Calculated properties

Q: What does DFT-PBEsol give for Ba2Ag5SbSe5S in No. 8?
A: The directional harmonic mean hole mass ⟨1/mh*⟩⁻¹ is 0.785 m0.

Task: estimate the DFT-r2SCAN result for Y2ScPt6Pd3 in C2/m (remark: without LO-TO splitting).
Answer: ω_max(Γ) 218 1/cm

Task: estimate the PET-OMAD-S (machine-learned potential) result for BaMgAl3 in No. 119.
Answer: E_form -0.17 eV atom⁻¹

Task: estimate the DFT-PBEsol result for Co4Al3Ge in No. 123 (-1% biaxial strain in the (001) plane).
Answer: net magnetic moment μ 0.15 μB per atom

Q: What does DFT-HSE06 give for LiInTe2 in No. 164 (at 2 GPa)?
A: The volume per atom is 25.6 Å3/atom.

Task: estimate the DFT-HSE06 result for 1T-PdSe2 (+1% uniaxial strain along [0001]).
Answer: volume per atom 20.4 Å3/atom
In the lab, unstrained PdSe2 (Pbca) shows a volume of 21.20 Å³/atom (diffraction).

Q: What does MACE-MPA-0 (machine-learned potential) give for AgHgAsO4 in No. 82?
A: The bulk modulus B is 31 GPa.

Q: What does DFT-r2SCAN give for CuAlO2 in I-42d?
A: The density of states within about 0.2 eV of the Fermi energy is 0.430 states/eV per atom.

Task: estimate the PET-MAD-S 1.6+D3(BJ) (machine-learned potential) result for BaLaO2Cl in P4mm.
Answer: volume per atom 25.1 Å3/atom

Q: What does DFT-PBEsol give for InGaS2Te in No. 9?
A: The volume per atom is 27.7 Å3/atom.

Task: estimate the PBEsol+SOC result for CmCo2 in No. 227 (on the lattice of CmPt2).
Answer: net magnetic moment μ 2.91 μB per atom

Q: What does DD-RSH-CAM give for GaS in R-3m?
A: The calculated VBM–CBM gap is 2.67 eV.
When GaS (3-layer polytype, R-3m) is measured, the band gap is 2.55 eV (film, room-temperature photoluminescence).

Task: estimate the HISS+SOC result for Mg4RhPd2Au in No. 166 (+2% uniaxial strain along [0001]).
Answer: density of states within about 0.2 eV of the Fermi energy 0.345 states/eV per atom, E_strain 3.143 meV/atom and longitudinal stress in uniaxial tension (+) or compression (−) 3.046 GPa

Task: estimate the DFT-PBEsol result for BaAu2 in P6/mmm.
Answer: volume per atom 27.0 Å3/atom
As measured, it has a volume of 27.44 Å³/atom (diffraction).

Q: What does optB88-vdW give for ZnAlGaSe2STe in No. 1?
A: The volume per atom is 25.5 Å3/atom.

Task: estimate the WC result for Sr2AsBr in No. 166.
Answer: calculated VBM–CBM gap 1.51 eV

Q: What does DFT-HSE06 give for rocksaline MgMoN2 (+2.25% shear strain between [0001] and [11-20])?
A: The calculated VBM–CBM gap is 1.25 eV.

Q: What does PBEsol0 give for CsTl2I3 in No. 164?
A: The frequency of the lowest Γ-point optical mode (negative values denote imaginary frequencies) is 29.12 1/cm.

Task: estimate the AM05 result for ScHfTi4 in P-6 (remark: doubtful: it includes the strain energy of another functional's geometry).
Answer: E_form 0.05 eV atom⁻¹

Q: What does DFT-HSE06 give for GaO in No. 71 (at 2 GPa)?
A: The calculated VBM–CBM gap is 3.22 eV.

Q: What does DFT-r2SCAN give for TiInSeS in R3m?
A: The ab-plane ρ × λ is 13.37 10⁻¹⁶ Ω m² and the ρλ product along [001] is 81.59 10⁻¹⁶ Ω m².

Task: estimate the DFT-PBEsol result for Sc4As3Se in Cmmm (on the lattice of Sc4Sb3Se).
Answer: frequency of the lowest Γ-point optical mode (negative values denote imaginary frequencies) 96.30 1/cm

Task: estimate the SCAN+rVV10 result for TaNi6Ga in No. 187.
Answer: E_form -0.27 eV atom⁻¹

Task: estimate the DFT-r2SCAN result for Mo2SnPb3 in Fmm2.
Answer: theoretical density 11.60 g/cc, ⟨dNN⟩ 2.888 Å, a-axis lattice constant 5.487 Å, b lattice parameter 9.808 Å, cell parameter along the c axis 9.921 Å and average distance between Sn and its 15 nearest neighbours 3.363 Å

Task: estimate the DFT-HSE06 result for MgZn4Se3Te2 in No. 160.
Answer: calculated VBM–CBM gap 1.69 eV

Task: estimate the v2-sregTM result for SnSiGe2 in P3m1 (at 3 GPa).
Answer: density of states within about 0.2 eV of the Fermi energy 0.082 states/eV per atom

Task: estimate the PET-MAD-S 1.6 (machine-learned potential) result for Cs2Rb2Au2AsP in No. 6.
Answer: transverse elastic wave velocity in the polycrystal 1.232 km s⁻¹ and Debye characteristic temperature from elastic data 126.2 K

Task: estimate the vdW-DF-cx result for Au2ZnGeS4 in No. 121.
Answer: frequency of the lowest Γ-point optical mode (negative values denote imaginary frequencies) -39.68 1/cm

Task: estimate the DFT-PBEsol result for zinc-blende CdTe (+4.5% shear strain between [001] and [110]).
Answer: E_strain 4.280 meV/atom and σ_shear 0.892 GPa

Task: estimate the DFT-r2SCAN result for Mg2HgO3 in No. 187.
Answer: theoretical density 6.071 g/cc, ⟨dNN⟩ 2.081 Å, a-axis lattice constant 3.683 Å, cell parameter along the c axis 13.84 Å and mean distance d_avg of the 5 nearest atoms from the Hg site 2.258 Å

Task: estimate the PBEsol+D3(BJ) result for InAl2N3 in P3m1 (+3% uniaxial strain along [0001], other dimensions held).
Answer: E_strain 12.26 meV/atom and longitudinal stress in uniaxial tension (+) or compression (−) 10.68 GPa

Q: What does r2SCAN+D3(BJ) give for BiIn2SbTe6 in Cm (+6.75% shear strain between [100] and [010]) (remark: doubtful: the k-mesh, or the interpolation on it, may be too coarse)?
A: The density of states within about 0.2 eV of the Fermi energy is 0.071 states/eV per atom.